Calculated properties

compound	space group	case	functional	result	measured
orthorhombic BiClS	#62	-	r²SCAN	volume 27.2 Å³ per atom	volume = 25.33 Å³/atom (diffraction)
tetragonal AlLiO6Si2	#82	-	r2SCAN+D4	net magnetic moment 0.00 μB per atom	-
monoclinic SeTeTi	#11	-	r2SCAN+D4	net magnetic moment 0.00 μB per atom	-
LaGe2SbSe6	R3	-	rev-vdW-DF2	computed excess of a free layer's least direct gap over its band gap 0.32 eV; depth of a free layer's highest filled level below the vacuum's 5.99 eV; step in the vacuum level across a free layer 0.00 eV; computed excess of a free layer's band gap over the crystal's 0.23 eV; net moment of a free layer 0 μB per nm²	-
orthorhombic FOSb	#63	-	PBE	volume 19.6 Å³ per atom	FOSb (Pnma): volume = 16.62 Å³/atom (diffraction)
Y6Ir2Al	Immm	-	r²SCAN	formation energy -0.62 eV per atom	-
Cs2K2OF2	Cmmm	-	r²SCAN	net magnetic moment 0.00 μB per atom	-
rhombohedral H15Mg3MoRh	#146	non-spin-polarized	r²SCAN	formation energy -0.20 eV per atom	-
tetragonal InLiP2Sr	#119	-	HSE06	net magnetic moment 0.00 μB per atom	-
orthorhombic FeSe2Tl2	#72	-	a learned potential, which relaxed it where DFT didn't	volume, as a learned potential alone relaxes it 26.57 Å³ per atom; formation energy, as a learned potential alone relaxes it -0.322 eV per atom; energy above rivals, as a learned potential alone relaxes it 28 meV per atom	-
rhombohedral N2SrTi	#166	-	r²SCAN	formation energy -1.33 eV per atom	-
Ta3Ni3OsB	Cmcm	-	PBE	volume 13.2 Å³ per atom	-
rhombohedral C2TiV	#166	-	r²SCAN	formation energy -0.77 eV per atom	-
monoclinic Al2HgPoTe3	#8	-	HSE06	computed least direct gap 1.97 eV	-
TaSe2	Pnnm	-	PBE	formation energy -0.60 eV per atom	-
SnVF8	Imm2	-	r2SCAN+rVV10	volume 14.1 Å³ per atom	-